First-principles data

compound & symmetry & case & measured & theory & remark & result \\
\hline
tetragonal cuprous mercuric iodide & - & - & - & r2SCAN & - & formation energy -0.3 eV per atom \\
CuNbO3 & Cmcm & - & CuNbO3 (C2/m): volume = 13.54 Å³/atom (diffraction) & HSE06 & - & volume 11 Å³ per atom \\
(010)-oriented Ag1 Cd1 In1 Se3 surface & #8 & - & - & r2SCAN & - & adsorption energy of whole H2 in r2SCAN -0.06 eV \\
N1 Sc1 Zr2 & #194 & - & - & r2SCAN & - & density 5.43 g/cm³; energy above competing phases 130 meV/atom; states at Fermi level 0.96 per eV per atom \\
Be2 Se3 Zn1 & #9 & Al atom occupying a Be lattice site & - & the study of a defect in HSE06 (with r2SCAN's lattice and size correction) & - & defect's acceptor level by HSE06, above the valence-band top 3.13 eV; defect's deepest level by HSE06, from the nearer band edge 0.39 eV; Al's donor level below the conduction-band bottom, by HSE06 0.39 eV \\
Ag4 Au1 Li4 & #139 & - & - & r2SCAN & - & density 7.56 g/cm³; energy above competing phases 8 meV/atom; cohesive energy 2.60 eV/atom; states at Fermi level 0.20 per eV per atom \\
(110)-oriented Ir1 La16 Si11 surface & #81 & - & - & r2SCAN & - & surface energy 1.0 J/m² \\
Ir1 O6 Y2 & #14 & - & - & r2SCAN & - & shear modulus 40 GPa; Young's modulus 100 GPa \\
Ba2 Ga1 Se5 Tm1 & #36 & - & - & r2SCAN+rVV10 & - & volume 29 Å³ per atom \\
ordered Hf0.2Zr0.8N & #87 & Zn interstitial & - & r2SCAN & - & change of the cell's net moment with one Zn atom added 0.00 μB \\
ordered Mg1.5Hg0.5Rh & #164 & - & - & r2SCAN & - & magnetic moment 0.0 μB per atom \\
(21-31)-oriented Co17 Zr2 surface & #166 & - & - & r2SCAN & - & surface energy 2.5 J/m² \\
CaLu2O4 & Pnma & - & density = 8.09 g/cm³ (CaFe2O4 type, single crystal, X-ray diffraction) & r2SCAN & - & density 8.15 g/cm³; energy above competing phases 35 meV/atom; cohesive energy 6.76 eV/atom \\
(0001)-oriented Cu1 Ge1 Sb1 Te1 surface & #160 & - & - & r2SCAN+rVV10 & - & surface energy 0.4 J/m² \\
Al3 Fe7 & #123 & - & - & r2SCAN & - & formation energy -0.2 eV per atom \\
Hf1 N1 Ta2 & #129 & Cl interstitial & - & r2SCAN & with one N atom pushed out of its site & volume that one added Cl atom takes up 12.7 Å³ \\
IrAsSe & P213 & (100) surface & - & r2SCAN & - & ionization energy 5.2 eV \\
Cu1 O1 Ti3 & #63 & - & - & r2SCAN & - & shear modulus 94 GPa; Young's modulus 239 GPa \\
calcium molybdate (CaMoO4) & #141 & - & CaMoO4 (I41/a): bulk modulus = 82 GPa (high-pressure X-ray diffraction) & r2SCAN & - & bulk modulus 80 GPa \\
Zr3GaC & Cmcm & (011) surface & - & r2SCAN & on (011), next to Zr & barrier to splitting adsorbed H2O in r2SCAN 0.31 eV; transition-state energy for splitting H2O in r2SCAN -0.98 eV; energy of H2O's fragments side by side in r2SCAN -3.85 eV \\
(11-2)-oriented monoclinic lanthanum borate surface & - & - & - & r2SCAN & - & surface energy 0.8 J/m² \\
(11-20)-oriented pyrite-type Ir3Te8 surface & #148 & - & - & r2SCAN+rVV10 & - & work function 4.9 eV \\
(10-13)-oriented C2 N1 Zr3 surface & #164 & - & - & r2SCAN & - & work function 3.3 eV \\
Al1 As1 Cd1 Se1 & #160 & - & - & LDA & - & volume 24 Å³ per atom \\